First-principles data

bismuth dioxide (BiO2) [P4_2/mnm], rutile-type starting structure by rSCAN → theoretical band gap 0.00 eV; vs experiment: BiO2 (C2/c): optical gap = 2.0 eV (at an unstated temperature)
C14H4Se12 [P-1] by DD-r2SCANH → theoretical smallest direct gap 2.339 eV
HfMo2S8 [P-3m1] by DFT (PBEsol) → mean electron effective mass 0.72 m_e
Ga2P2Sr [P6_3/mmc] by DFT (PBEsol) → formation energy -0.67 eV/atom
HfNb2P [Cmcm] by hybrid DFT (HSE06) (remark: doubtful: it includes the strain energy of another functional's geometry) → formation energy -0.93 eV/atom
Rh2NiAl4 [R-3m], -4.5% biaxial strain in the (0001) plane, other dimensions held by DFT (r2SCAN) → mean distance to the nearest neighbour 2.417 Å, shortest distance from Al to its first shell of neighbours 2.369 Å, longest distance from Al to its first shell of neighbours 2.962 Å
BeSeTeZn [R3m] by PET-MAD-S 1.6 (machine-learned potential) → formation energy -0.70 eV/atom
AlIn3Sb4 [Pc] by PET-OMat-S (machine-learned potential) → volume 34.9 Å³/atom
B2La2N2NiRh [P-4m2] by DFT (PBEsol) → volume 13.1 Å³/atom
Ca4Bi2O [I4/mmm], +1.5% uniaxial strain along [100] by DFT (r2SCAN) → mean electron effective mass 0.24 m_e
C14H18Au2Cl4N2 [C2/m] by r2SCAN+D3(BJ) → theoretical smallest direct gap 1.565 eV
HfOSe [P4/nmm], -0.75% biaxial strain in the (110) plane by DD-r2SCANH → theoretical smallest direct gap 1.671 eV
Nb3PtTa2 [Cmmm] by hybrid DFT (HSE06) → bulk modulus 213 GPa
Mo2Ta2W3 [R-3m], -2% biaxial strain parallel to (0001) by hybrid DFT (HSE06) → density of states within about 0.2 eV of the Fermi level 0.249 states/eV per atom, energy relative to the unstrained cell 17.19 meV/atom, mean in-plane stress, positive in tension -8.421 GPa
LuSe5 [Cmcm], -1.5% biaxial strain parallel to (010) by optB88-vdW → density of states within about 0.4 eV of the Fermi level 0.451 states/eV per atom
HfLa2N2S2 [I4/mmm] by MACE-MPA-0 (machine-learned potential) → shear modulus (Hill average) 55.00 GPa, Young's modulus (Hill average) 139.1 GPa, elastic constant C11 226.9 GPa, elastic constant C12 79.71 GPa, elastic constant C13 50.82 GPa, elastic constant C33 122.1 GPa
Al4In2P5Sb [P3m1] by DFT (PBEsol) → volume 23.4 Å³/atom
BaZnSb2 [P4/nmm], +2.4% biaxial strain in the (001) plane, other dimensions held by DFT (r2SCAN) → theoretical band gap 0.00 eV
indium vanadate-V, -1% biaxial strain parallel to (100) by HLE17 (remark: doubtful) → mean electron effective mass 3.14 m_e
tungsten pentoxide (W2O5) [C2/c] by DFT (r2SCAN) → lattice constant a 12.75 Å, lattice constant b 4.842 Å, lattice constant c 5.425 Å, density 9.075 g/cm³, mean distance to the nearest neighbour 1.886 Å, β of the conventional cell 101.8 °
dibarium trisilicate (Ba2Si3O8) [P2_1] by hybrid DFT (HSE06) → theoretical band gap 6.28 eV
AlCoRh [F-43m] by PET-OMat-S (machine-learned potential) → volume 15.8 Å³/atom
high-pressure clinoenstatite (MgSiO3) [C2/c], +1.8% shear strain between [001] and [010] by DFT (PBEsol) (remark: doubtful) → hole mass (harmonic mean over directions) 2.562 m_e
PrRbTe2 [R-3m] by DFT (r2SCAN) → net magnetic moment 0.50 μB/atom